Computed values

When LaNiO3 (R-3c) is measured, the volume is 11.25 Å³/atom (diffraction). According to r²SCAN, rhombohedral lanthanum nickel oxide LaNiO$_{3}$ (R$\bar{3}$c, #167) has a volume of 11 Å³ per atom.

At the r²SCAN level, orthorhombic Sr$_{3}$LaRuZnO$_{8}$ (Amm2, #38) (biaxially strained by -0.8% in the (100) plane) shows a volume of 14 Å³ per atom.

According to HSE, Zr4CoNiGe2Si2 (Cm) has a volume of 16 Å³ per atom.

At the r2SCAN+D4 level, monoclinic CH$_{5}$NO$_{2}$ (Pc, #7) (external pressure of 2 GPa) shows a volume of 8 Å³ per atom.

According to LDA, orthorhombic rubidium mercury scandium telluride RbHg$_{2}$ScTe$_{4}$ (I222, #23) has a volume of 35 Å³ per atom.

According to PET-OMat-S (machine-learned potential), tetragonal chromium platinum arsenide CrPt$_{6}$As (P4/mmm, #123) has a volume of 16 Å³ per atom.

Experiment gives unstrained Ru (P63/mmc) a volume of 13.55 Å³/atom (diffraction). At the GFN1-xTB (tight binding) level, Ru (biaxially strained by -0.8% in the (0001) plane) shows a volume of 14 Å³ per atom.

According to PET-OMat-S (machine-learned potential), tetragonal tin lead selenide Sn$_{4}$PbSe$_{5}$ (I4/m, #87) has a volume of 28 Å³ per atom.

According to r2SCAN+rVV10, orthorhombic BaPbAsCl (Pmm2, #25) has a volume of 32 Å³ per atom.

According to PET-MAD-S 1.6 (machine-learned potential), Li2HgSnS2Se2 (Fmm2) has a volume of 25 Å³ per atom.

At the r²SCAN level, Mg4Ni3In (P4/mmm) shows a volume of 16 Å³ per atom.

According to MACE-MPA-0 (machine-learned potential), rhombohedral MgZn$_{4}$Se$_{2}$Te$_{3}$ (R3m, #160) (-1% [11$\bar{2}$0] uniaxial strain) has a volume of 28 Å³ per atom.

At the SevenNet-0+D3(BJ) (machine-learned potential) level, orthorhombic WMo$_{3}$S$_{6}$Se$_{2}$ (Imm2, #44) shows a volume of 18 Å³ per atom.

At the PET-OMat-S (machine-learned potential) level, Sr2GaO3Br (P4/nmm) (at 9 GPa) shows a volume of 15 Å³ per atom.

In experiments on C2H2N6O4 (P21/c) at ambient pressure, the volume is 11.47 Å³/atom (293 K, diffraction). According to BEEF-vdW, monoclinic C$_{2}$H$_{2}$N$_{6}$O$_{4}$ (P2$_{1}$/c, #14) (external pressure of 4.5 GPa) has a volume of 10 Å³ per atom.

According to PET-OMat-S (machine-learned potential), monoclinic ScBN$_{2}$ (C2/m, #12) (+1% [100] uniaxial strain) has a volume of 9 Å³ per atom.

According to GGA-PBEsol, trigonal copper indium tin antimonide Cu$_{4}$In$_{3}$Sn$_{2}$Sb (P3m1, #156) has a volume of 20 Å³ per atom.

As measured, C30H15IN9 (P1) has a volume of 12.37 Å³/atom (298 K, diffraction). At the HSE06+D3(BJ) level, triclinic C$_{30}$H$_{15}$IN$_{9}$ (P1, #1) shows a volume of 12 Å³ per atom.

According to LDA, tetragonal magnesium silver fluoride MgAg$_{2}$F$_{8}$ (I422, #97) has a volume of 12 Å³ per atom.

According to r2SCAN+D3(BJ), orthorhombic Ba-Cu-Bi compound BaCu$_{2}$Bi$_{4}$ (Cmmm, #65) (biaxially strained by -0.8% in the (010) plane) has a volume of 28 Å³ per atom.

According to MACE-MPA-0 (machine-learned potential), trigonal Sn$_{7}$Si$_{2}$C$_{3}$ (P3m1, #156) has a volume of 22 Å³ per atom.

According to r²SCAN, tetragonal Au-Cd compound Au$_{3}$Cd$_{4}$ (I4/mmm, #139) has a volume of 20 Å³ per atom.

At the GGA-PBEsol level, orthorhombic MgCd$_{3}$Se$_{3}$Te (Pmm2, #25) (biaxially strained by +1% in the (001) plane) shows a volume of 23 Å³ per atom.

According to HSE, tetragonal samarium nickel ruthenium germanide SmNiRuGe$_{2}$ (I$\bar{4}$m2, #119) (remark: doubtful: the cell isn't fully relaxed) has a volume of 18 Å³ per atom.